DFT results

| Formula | Space group | System | Theory | Remark | Result | lab value |
|---|---|---|---|---|---|---|
| LaBi3O4S2 | Pm | - | r²SCAN | - | formation energy -1.6 eV per atom | - |
| I13P3Rb2Zn10 | No. 8 | - | HSE06 | - | computed minimum direct energy gap 3.20 eV | - |
| CuKSe | No. 194 | - | HSE06 | - | computed E_gap 1.4 eV | - |
| βII-Li2O4SiZn | - | - | r²SCAN, of the electrons alone, at long wavelengths | - | refractive index (RI) 1.691; birefringence 0.067 | - |
| InPdSr | No. 62 | - | r²SCAN | - | calculated density 6.86 g cm⁻³; E_compound − E_competing phases -16 meV atom⁻¹; atomization energy per atom 3.49 eV per atom; DOS(E_F) 0.49 per eV per atom | - |
| AlN3Ti2 | No. 139 | - | PBEsol | - | 300 K nanowire resistivity for a square cross section 8 nm on a side 19.9 μΩ·cm | - |
| Co5LaP3 | No. 63 | - | r²SCAN | - | magnetization M 0.4 μ_B/atom | - |
| Ag2NbO6Ta | No. 146 | - | r²SCAN | - | calculated density 7.98 g cm⁻³; E_compound − E_competing phases 14 meV atom⁻¹; atomization energy per atom 5.87 eV per atom | - |
| PuNi3-type ThFe3 | R-3m | - | r²SCAN | - | rms group velocity of electrons at the Fermi energy 2.44 10⁵ m/s; difference in squared plasma frequency (majority spin minus minority spin) 1.4 eV² | - |
| AlNi2Si | No. 123 | - | phonons alone in PBEsol, at 300 K | - | electron mean free path at room temperature 16.9 nm | - |
| Nb4Sb2TaTe2 | No. 12 | - | r²SCAN+rVV10 | - | formation energy -0.4 eV per atom | - |
| t-O2Zr | - | - | r²SCAN | - | r2SCAN electronic dielectric constant 5.07 | electronic permittivity 4.9 (tetragonal, average over directions) |
| Sn(BF4)F | P-1 | - | r²SCAN | - | cell volume per atom 14 Å³/atom | - |
| Au3La3Sb4 | No. 220 | - | a learned potential, at 300 K with vibrations, on a structure that the potential relaxed and DFT didn't | - | volume at room temperature from a machine-learned potential including vibrational effects 25.84 Å³/atom | - |
| B2NbO6Rb | No. 31 | - | r²SCAN | - | calculated density 3.50 g cm⁻³; E_compound − E_competing phases -12 meV atom⁻¹; atomization energy per atom 6.34 eV per atom | - |
| AsSeY | No. 62 | - | r²SCAN | - | magnetization M 0.0 μ_B/atom | - |
| O4Tl2W | No. 216 | - | HSE06 | - | computed minimum direct energy gap 3.51 eV | - |
| AgAlSnTe4 | No. 82 | - | r²SCAN+rVV10 | - | cell volume per atom 33 Å³/atom | - |
| TlBiS2 | Fd-3m | - | r²SCAN+rVV10 | - | calculated density 7.49 g cm⁻³; E_compound − E_competing phases 17 meV atom⁻¹; atomization energy per atom 3.25 eV per atom | - |
| Ge3Lu3Mg2 | No. 193 | - | r²SCAN | - | magnetization M 0.1 μ_B/atom | - |
| BBaLiS3 | No. 14 | - | r²SCAN+rVV10 | - | formation energy -1.5 eV per atom | - |
| Ag3SnF7 | Cm | - | HSE06 with spin-orbit coupling | - | conduction-band-edge spin splitting calculated with HSE06 0.000 meV; bandgap calculated using HSE06 with SOC 2.77 eV; HSE06 spin splitting at the valence band maximum 60 meV; Rashba parameter at the conduction band minimum (HSE06) 0.01 eV Å; direct–fundamental bandgap difference ΔE_g in HSE06 with SOC 0.09 eV; valley splitting at the valence band maximum (HSE06) 60 meV | - |
| CdGe2O6Zn | No. 146 | - | r²SCAN | - | conduction-band effective mass 0.25 mₑ | - |
| AgCs2Rb3Sb2 | No. 160 | - | r²SCAN+rVV10, harmonic | - | r2SCAN+vdW rms vibrational amplitude of Rb per Cartesian direction at 298 K 0.191 angstrom | - |
| FNTh | No. 166 | - | the Bethe-Salpeter equation (on r²SCAN's bands) | - | E_b^BSE (lowest singlet exciton) 0.520 eV; ΔE_ST 51.0 meV | - |
| Al2CdSb4Sn | No. 121 | - | r²SCAN+rVV10 with independent particles and r²SCAN+rVV10's gap, where absorption reaches 1 per μm | by direct transitions alone, 0.33 eV above the indirect gap | photon energy at which the absorption coefficient reaches 1 μm⁻¹ 1.05 eV | - |
| BiO4Ta | No. 15 | - | PBEsol | - | cell volume per atom 13 Å³/atom | BiO4Ta (Pnna): volume 13.72 Å³/atom (diffraction) |
| ISbSe | No. 62 | - | r²SCAN, of the electrons alone | - | refractive index (RI) 3.128; birefringence 0.919 | - |
| PtTl2 | I4/mcm | - | anisotropic Eliashberg theory in r²SCAN | - | superconducting transition temperature from anisotropic Eliashberg theory with the r2SCAN functional 2.3 K | superconducting temperature 1.58 K (C16) |
| SrBeAsH | P3m1 | temperature: 600, doping: 20 | a constant relaxation time in r²SCAN with spin-orbit coupling | - | Seebeck coefficient at 600 K and an electron concentration of 10²⁰ cm⁻³ in the constant relaxation time approximation -247 uV/K; CRTA Seebeck coefficient α at a p-type carrier density of 10²⁰ cm⁻³ and 600 K 175 uV/K | - |
| PdCu3Be2 | P4/mmm | - | r²SCAN | - | phonon contribution to the resistivity at room temperature along the best-conducting axis 6.56 μΩ·cm; ratio of the largest to the smallest principal resistivity 1.01; phonon contribution to the resistivity at 77 K (Ziman formula, r2SCAN meta-GGA) 0.90 μΩ·cm; phonon-limited temperature coefficient of resistivity α (r2SCAN, 300 K) 0.393 % per K; r2SCAN Drude scattering time τ at room temperature 13.8 fs; plasma energy ħω_p (r2SCAN) 7.34 eV | - |
| BeNiSi3 | No. 160 | - | r²SCAN | - | calculated density 3.31 g cm⁻³; atomization energy per atom 4.53 eV per atom; DOS(E_F) 0.349 per eV per atom | - |